r2SCAN meta-GGA predicts that Ba₂O₅S [C2/m, #12] has a cell volume per atom of 17.7 Å³ per atom.
r2SCAN+rVV10 gives As₂Ni₂SrZr [P6₃/mmc, #194] a cell volume per atom of 18.3 Å³ per atom.
r2SCAN meta-GGA predicts that Co₈Sc₃Sn [R3m, #160] has a cell volume per atom of 13.8 Å³ per atom.
r2SCAN meta-GGA predicts that Al2CS [R-3m] has a cell volume per atom of 15.9 Å³ per atom.
r2SCAN meta-GGA predicts that La₃O₆Sc [R3̄, #148] has a cell volume per atom of 16.5 Å³ per atom.
r2SCAN meta-GGA gives SrCo2Ge2 [I4/mmm] a cell volume per atom of 17.9 Å³ per atom.
r2SCAN meta-GGA predicts that Gd₂Mo₂O₇ [Fd3̄m, #227] has a cell volume per atom of 12.6 Å³ per atom.
r2SCAN+rVV10 gives Cu₂HgS₂Se₂Si [C2, #5] a cell volume per atom of 20.5 Å³ per atom.
r2SCAN meta-GGA predicts that Fe5Co24 [I-43m] has a cell volume per atom of 11.0 Å³ per atom.
r2SCAN+rVV10 gives LiMn₃S₆ [P3̄m1, #164] a cell volume per atom of 17.1 Å³ per atom.
r2SCAN meta-GGA gives Co₂MgSc₃ [R3̄m, #166] a cell volume per atom of 18.1 Å³ per atom.
r2SCAN meta-GGA gives Mn₄N₃ [I4/mmm, #139] a cell volume per atom of 10.2 Å³ per atom.
r2SCAN meta-GGA gives N₄SiTi₆ [Cmcm, #63] a cell volume per atom of 11.1 Å³ per atom.
r2SCAN+rVV10 predicts that OsPS [P21/c] has a cell volume per atom of 15.1 Å³ per atom.
r2SCAN meta-GGA gives infinite-layer CuO₂Sr [P4/mmm, #123] a cell volume per atom of 13.2 Å³ per atom.
r2SCAN meta-GGA predicts that B₂C₆Ca [Amm2, #38] has a cell volume per atom of 11.4 Å³ per atom.
r2SCAN+rVV10 gives O₆PtSeZn [P3̄1c, #163] a cell volume per atom of 10.4 Å³ per atom.
r2SCAN meta-GGA gives As₂PtRb₂ [Cmcm, #63] a cell volume per atom of 31.0 Å³ per atom.
Experiment gives BaMnF4 (Cmc21) a volume of 15.93 Å³/atom (255 K, diffraction). r2SCAN+U gives BaMnF4 [Cmc21] a cell volume per atom of 15.9 Å³ per atom.
As measured, BaS2 (C2/c) has a volume of 29.04 Å³/atom (diffraction). r2SCAN meta-GGA predicts that BaS2 [C2/c] has a cell volume per atom of 29.8 Å³ per atom.
r2SCAN meta-GGA predicts that GaO₄V [P1̄, #2] has a cell volume per atom of 9.8 Å³ per atom.
r2SCAN meta-GGA predicts that Mn2Al5 [P63/mmc] has a cell volume per atom of 14.6 Å³ per atom.
r2SCAN+U gives Gd₃MoO₇ [P2₁2₁2₁, #19] a cell volume per atom of 13.4 Å³ per atom.
As measured, O10Ru3Sr4 (Cmce) has a volume of 12.87 Å³/atom (diffraction). r2SCAN meta-GGA gives O₁₀Ru₃Sr₄ [Cmce, #64] a cell volume per atom of 12.8 Å³ per atom.
Experimentally, F10KLu3 (P63mc) has a volume of 13.16 Å³/atom (293 K, diffraction). r2SCAN0 gives F₁₀KLu₃ [Fm3̄m, #225] a cell volume per atom of 12.9 Å³ per atom.
r2SCAN meta-GGA predicts that Fe₂GeRh₅ [Pbam, #55] has a cell volume per atom of 13.6 Å³ per atom.
r2SCAN meta-GGA gives Al₂CoMn [P4/mmm, #123] a cell volume per atom of 12.4 Å³ per atom.
Experimentally, O4WZn (P2/c) has a volume of 11.03 Å³/atom (diffraction). r2SCAN meta-GGA predicts that monoclinic O₄WZn has a cell volume per atom of 11.0 Å³ per atom.
When As4Ba3Si2 (C2/c) is measured, the volume is 30.00 Å³/atom (diffraction). r2SCAN+rVV10 predicts that As₄Ba₃Si₂ [C2/c, #15] has a cell volume per atom of 30.2 Å³ per atom.
r2SCAN meta-GGA predicts that GeV₇ [Pm3̄, #200] has a cell volume per atom of 13.3 Å³ per atom.
r2SCAN meta-GGA predicts that Fe₃Ga₄Sc₂ [Cmc2₁, #36] (ISPIN = 1) has a cell volume per atom of 14.7 Å³ per atom.
r2SCAN+rVV10 predicts that FNSn₂Sr₆ [Fm3̄m, #225] has a cell volume per atom of 28.0 Å³ per atom.